First-principles data

According to r²SCAN, Mg2Cd2TeSe3 (Fmm2) has a calculated bandgap of 1.9 eV.

At the HISS level, CmSi2 (I41/amd) shows a calculated bandgap of 0.0 eV.

According to HSE06, tetragonal ZrPd6Bi (P4/mmm, #123) has a calculated bandgap of 0.0 eV.

At the HSEsol level, rhombohedral ordered CoGa0.75Al0.25 (R-3m, #166) (at 3 GPa) shows a calculated bandgap of 0.0 eV.

According to LDA, cubic ZnN2O6 (Pa-3, #205) (-2.4% strain along [110], no Poisson relaxation) has a calculated bandgap of 3.2 eV.

At the M05 level, trigonal YGaN2 (P-3m1, #164) shows a calculated bandgap of 2.0 eV.

According to GW (G0W0 from r²SCAN), Pb2SeTe (Fd-3m) has a calculated bandgap of 0.9 eV. In the lab, PbSe0.5Te0.5 (alloy, Fm-3m) shows a band gap of 0.3 eV (300 K, optical gap).

At the HSE06 level, tetragonal HfZrNbSb (I4/mmm, #139) shows a calculated bandgap of 0.0 eV.

According to r²SCAN+D3(BJ), triclinic C20H20AsF6O4S12 (P-1, #2) (at 2 GPa) has a calculated bandgap of 0.0 eV.

At the DD-RSH-CAM level, C10H8 (P21/c) (at 1 GPa) shows a calculated bandgap of 5.1 eV. As measured, C10H8 (P21/c) at ambient pressure has a band gap of 5.0 eV (lower end of the quoted range of measured gaps).

At the SOGGA11-X level, monoclinic RuCu2O2F4 (C2/m, #12) (at the lattice parameters of RuAg2O2F4) shows a calculated bandgap of 2.9 eV.

According to HSE06, tetragonal HfTiNbSn (P4mm, #99) ((001) biaxial strain, ε = +1.6%) has a calculated bandgap of 0.0 eV.